Simulation summary

orthorhombic HfMo2N2 [Immm] (constrained to the HfTi2N2 lattice) was studied in DFT (r2SCAN), where its mean distance to the nearest neighbour equals 2.098 Å and its mean distance from the Mo site to its 4 nearest neighbours equals 2.113 Å.

Within N12, tetragonal BaO8PbW2 [I-4m2] is found to have an energy of formation of -2.21 eV/atom.

Within PET-OMAD-S (machine-learned potential), trigonal CN2Zr3 [P-3m1] is found to have a volume of 12.1 Å³/atom.

Within DFT-PBEsol, monoclinic GaKSe2 [C2/c] (+2.4% biaxial strain parallel to (001)) is found to have a lowest optical phonon at the zone centre (negative if imaginary) of 26.52 cm⁻¹, a mean electronic relative permittivity of 4.631 and a long-wavelength refractive index (mean over directions) of 2.152.

hexagonal BaSiZn [P63/mmc] was studied in HISS, where its calculated band gap equals 0.00 eV.

Within hybrid DFT (HSE06), tetragonal CdGeS4Zn [I-4] is found to have a calculated smallest direct gap of 3.103 eV and a hole mass (harmonic mean over directions) of 0.502 m_e.

tetragonal ordered Mg0.5Zn0.25Cd0.25S [I-4] was studied in PET-MAD-S 1.6 (machine-learned potential), where its volume equals 22.5 Å³/atom.

orthorhombic AuInNi [Imma] was studied in TM, where its density of states within about 0.2 eV of the Fermi level equals 0.483 states/eV per atom.

Within DFT (r2SCAN), Cs2AgAlCl6 [Fm-3m] (on the lattice of Cs2KAlCl6) is found to have a mean distance to the nearest neighbour of 2.720 Å and a mean distance from the Ag site to its 6 nearest neighbours of 2.934 Å.

Within DFT-PBEsol, TaNbGe [Fmmm] (-1% uniaxial strain along [001]) is found to have a density of states within about 0.2 eV of the Fermi level of 0.610 states/eV per atom, an energy relative to the unstrained cell of 1.337 meV/atom and a uniaxial stress, positive in tension of -2.757 GPa.

Within DFT (r2SCAN), orthorhombic MgPb2SSe2 [Cmc21] is found to have an energy of formation of -0.92 eV/atom.

Within DFT-PBEsol, rhombohedral AlCNb2 [R-3m] (+1.5% biaxial strain parallel to (0001)) is found to have a density of states within about 0.2 eV of the Fermi level of 0.506 states/eV per atom, a mean Fermi velocity of 4.338 10⁵ m/s, an energy relative to the unstrained cell of 6.491 meV/atom and a mean in-plane stress, positive in tension of 4.830 GPa.

tetragonal copper aluminum diselenide [P42/m] (+0.75% biaxial strain parallel to (001)) was studied in DFT (r2SCAN) (remark: without LO-TO splitting), where its top optical phonon equals 435 cm-1.

Within r2SCAN+D3(BJ), rhombohedral aluminum monotelluride [R-3m] is found to have a volume of 31.3 Å³/atom.

tetragonal CsInS2 [I-4m2] was studied in WC, where its energy of formation equals -1.06 eV/atom.

rhombohedral ordered Mg0.2Cd0.8Se0.4Te0.6 [R3m] (at 2 GPa) was studied in DFT (r2SCAN), where its lowest optical phonon at the zone centre (negative if imaginary) equals 20.12 cm⁻¹.

trigonal ordered Ba0.5Sr0.5CuP [P-3m1] was studied in DFT-PBEsol, where its lowest optical phonon at the zone centre (negative if imaginary) equals 83.49 cm⁻¹.

Within PET-MAD-S 1.6 (machine-learned potential), pyrite-type GeN2 is found to have a mean lattice thermal conductivity at 300 K of 56.99 W/(m K) and a mean lattice thermal conductivity at 300 K with a single isotope of each element of 63.84 W/(m K).

orthorhombic ordered MgZn0.5Cd0.5TiO4 [Imm2] was studied in DFT (r2SCAN) (remark: without LO-TO splitting), where its top optical phonon equals 734 cm-1.

tetragonal barium peroxide [I4/mmm] (uniaxial strain ε = -1.5% along [110]) was studied in PBEsol+D3(BJ), where its volume equals 15.8 Å³/atom. Experiment gives unstrained BaO2 (I4/mmm) a volume of 16.33 Å³/atom (diffraction).

triclinic ordered BaTeSe0.5S0.5 [P1] (+2.4% biaxial strain parallel to (001)) was studied in PET-OMat-S (machine-learned potential), where its volume equals 38.8 Å³/atom.

CaCu2S2 [P-3m1] was studied in AFQMC, where its cohesive energy equals 4.067 eV/atom.

Within HISS, Cd2Al [Cmmm] is found to have a calculated band gap of 0.00 eV.

tetragonal Cl4Fr2Sn [I4/mmm] was studied in MS0, where its energy of formation equals -1.66 eV/atom.